Q: What does r2SCAN give for cubic CsScO<sub>2</sub> (Fd-3m, No. 227)?
A: The volume is 23.0 Å^3/atom.

Task: estimate the HSE06 result for cubic praseodymium titanate (Fd-3m, No. 227).
Answer: volume 12.6 Å^3/atom

Q: What does r²SCANh give for orthorhombic YMoO<sub>3</sub> (Pnma, No. 62)?
A: The volume is 12.1 Å^3/atom.

Q: What does r2SCAN give for tetragonal Sr<sub>2</sub>CuSi<sub>2</sub>O<sub>7</sub> (P-42<sub>1</sub>m, No. 113)?
A: The volume is 13.9 Å^3/atom.

Q: What does r²SCAN+rVV10 give for cubic BZO (Pm-3m, No. 221)?
A: The volume is 14.8 Å^3/atom.
Measurements on BaZrO3 (Pm-3m) find a volume of 14.73 Å³/atom (diffraction).

Q: What does r²SCAN+rVV10 give for hexagonal ScZr<sub>3</sub> (P6<sub>3</sub>/mmc, No. 194) (ISPIN = 1)?
A: The volume is 23.3 Å^3/atom.

Task: estimate the r²SCAN+rVV10 result for ScAlN2 (Pmc21).
Answer: volume 12.1 Å^3/atom

Task: estimate the r2SCAN result for orthorhombic KTaB<sub>2</sub>O<sub>6</sub> (Pmn2<sub>1</sub>, No. 31).
Answer: volume 13.5 Å^3/atom

Task: estimate the r2SCAN result for hexagonal Ti<sub>6</sub>BeTe<sub>2</sub> (P-62m, No. 189).
Answer: volume 17.3 Å^3/atom

Task: estimate the HSE06+D3 result for rhombohedral TiW<sub>7</sub>S<sub>16</sub> (R3m, No. 160).
Answer: volume 16.7 Å^3/atom

Q: What does r2SCAN give for monoclinic HoRuSi<sub>2</sub> (P2<sub>1</sub>/m, No. 11)?
A: The volume is 17.4 Å^3/atom.

Q: What does r²SCAN+rVV10 give for famatinite-type In3GaAs4 (I-42m)?
A: The volume is 26.6 Å^3/atom.

Q: What does r²SCAN+D4 give for monoclinic TiNb<sub>2</sub>Te<sub>6</sub> (C2/m, No. 12)?
A: The volume is 27.7 Å^3/atom.

Task: estimate the HSE06 result for triclinic Mn<sub>16</sub>AuCr<sub>7</sub>O<sub>32</sub> (P-1, No. 2).
Answer: volume 11.0 Å^3/atom

Q: What does r²SCANh give for tetragonal thallium gallium telluride (I4/mcm, No. 140)?
A: The volume is 31.7 Å^3/atom.
As measured, it has a volume of 30.48 Å³/atom (diffraction).

Q: What does r2SCAN give for trigonal HgSb<sub>2</sub>O<sub>6</sub> (P-31m, No. 162)?
A: The volume is 13.3 Å^3/atom.

Q: What does r2SCAN give for Sm3AgN (Pm-3m)?
A: The volume is 23.6 Å^3/atom.

Q: What does HSE06 give for Ca3In2O6 (Pmc21)?
A: The volume is 13.3 Å^3/atom.

Q: What does r2SCAN give for orthorhombic SrPdCd<sub>4</sub> (Cmcm, No. 63)?
A: The volume is 24.1 Å^3/atom.

Q: What does r2SCAN give for tetragonal CrPd<sub>8</sub> (I4/mmm, No. 139)?
A: The volume is 14.8 Å^3/atom.

Task: estimate the MS2 result for tetragonal Sc<sub>2</sub>NiAl<sub>8</sub> (P4/mmm, No. 123).
Answer: volume 16.4 Å^3/atom

Task: estimate the r2SCAN result for hexagonal LaPt<sub>2</sub>Al<sub>3</sub> (P6/mmm, No. 191).
Answer: volume 18.6 Å^3/atom

Q: What does r²SCAN+rVV10 give for trigonal SrMg<sub>2</sub>Cl<sub>6</sub> (P-31m, No. 162)?
A: The volume is 24.9 Å^3/atom.

Task: estimate the r²SCAN+U result for Gd2Mo3O12 (P-421m).
Answer: volume 17.4 Å^3/atom
In experiments on Gd2Mo3O12 (C2/c), the volume is 13.74 Å³/atom (300 K, diffraction).

Task: estimate the r2SCAN result for tetragonal MgMn<sub>2</sub>Ni<sub>9</sub> (P4/mmm, No. 123).
Answer: volume 11.3 Å^3/atom

Q: What does r2SCAN give for monoclinic ScAl<sub>3</sub>N<sub>4</sub> (Cm, No. 8)?
A: The volume is 11.3 Å^3/atom.

Q: What does r2SCAN give for cubic Ni<sub>7</sub>BeSi<sub>16</sub> (Fm-3m, No. 225)?
A: The volume is 13.1 Å^3/atom.

Q: What does r2SCAN give for rhombohedral Pr<sub>2</sub>Co<sub>15</sub>Al<sub>2</sub> (R-3m, No. 166)?
A: The volume is 13.3 Å^3/atom.

Q: What does r²SCAN+rVV10 give for monoclinic GaAlTe<sub>3</sub> (Cc, No. 9)?
A: The volume is 31.5 Å^3/atom.

Q: What does r2SCAN give for ErCuW2O8 (P2/c)?
A: The volume is 12.0 Å^3/atom.

Task: estimate the r²SCAN+rVV10 result for tetragonal Nb<sub>2</sub>Se (P4/nmm, No. 129).
Answer: volume 19.0 Å^3/atom
Experimentally, Nb2Se (C2/m) has a volume of 18.51 Å³/atom (diffraction).

Q: What does r2SCAN give for monoclinic LiIrO<sub>4</sub> (P2<sub>1</sub>/c, No. 14)?
A: The volume is 10.4 Å^3/atom.